{"formula": "CuCNS", "sg": "P63mc", "case": "-1.6% uniaxial strain along [1-100]", "xc": "r²SCAN0", "calculated bandgap [eV]": 3.88, "experiment": "unstrained CuCNS (P63mc): band gap 3.6 eV"}
{"formula": "Zn2PbCaO2S2", "sg": "P3m1", "xc": "HSE", "calculated bandgap [eV]": 3.40}
{"formula": "VZr2S4Se2", "sg": "P3m1", "case": "pressure: 2 GPa", "xc": "HSE06+D3(BJ)", "calculated bandgap [eV]": 0.00}
{"formula": "CdLiCsSe2", "sg": "Cm", "xc": "vdW-DF3-opt2", "calculated bandgap [eV]": 1.57}
{"formula": "MnAt2", "sg": "C2/m", "xc": "rVV10", "calculated bandgap [eV]": 0.99}
{"formula": "VBaI4", "sg": "P2/m", "case": "↑↑↓", "xc": "rMS-RPBEl", "calculated bandgap [eV]": 1.90}
{"formula": "1T-platinum(IV) sulfide", "xc": "LMBJ", "calculated bandgap [eV]": 1.21, "experiment": "band gap 0.95 eV (layer-type structure)"}
{"formula": "ordered Cd0.75Hg0.25S", "sg": "Amm2", "case": "biaxially strained by -0.75% in the (010) plane", "xc": "DD-PBE0", "calculated bandgap [eV]": 1.64}
{"formula": "Cl (elemental chlorine)", "sg": "Cmce", "xc": "LDA", "calculated bandgap [eV]": 2.51}
{"formula": "TaSi3CGe3", "sg": "P3m1", "xc": "HSE", "calculated bandgap [eV]": 0.00}
{"formula": "Ca5B3O9F", "sg": "Cm", "case": "+2.25% [100]/[010] shear strain", "xc": "GGA-PBEsol", "calculated bandgap [eV]": 4.26}
{"formula": "Ag2SnGeSi2P6", "sg": "P1", "case": "P1 order with 71% unlike pairs", "xc": "HISS", "remark": "doubtful", "calculated bandgap [eV]": 0.60}
{"formula": "Ni9PtCo2", "sg": "P4/mmm", "xc": "GGA-PBEsol", "calculated bandgap [eV]": 0.00}
{"formula": "C6H18B3Cl6N3Pb3", "sg": "R3c", "xc": "DD-RSH-CAM", "calculated bandgap [eV]": 5.89}
{"formula": "CaBa2Se2F2", "sg": "P-4m2", "xc": "HSE12", "calculated bandgap [eV]": 4.06}
{"formula": "LaAlP2O6", "sg": "R-3m", "case": "at 5 GPa", "xc": "r²SCAN+D4", "calculated bandgap [eV]": 3.41}